compound & symmetry & system & lab value & method & remark & highest phonon wavenumber at q = 0 (without LO–TO splitting) [cm^-1] \\
\hline
LiSn$_{2}$I$_{5}$ & C2, No. 5 & - & - & DFT (PBEsol) & without LO-TO splitting & 223 \\
LaY$_{2}$Ga & P4/mmm, No. 123 & - & - & DFT (PBEsol) & without LO-TO splitting & 153 \\
Ag$_{2}$SnGeBr$_{6}$ & R3, No. 146 & - & - & DFT (PBEsol) & without LO-TO splitting & 165 \\
chalcopyrite AgGaS2 & I-42d & +1.2% uniaxial strain along [110] & unstrained AgGaS2 (I-42d): highest zone-centre phonon 368 cm⁻¹ (a transverse E mode) & DFT (PBEsol) & without LO-TO splitting & 352 \\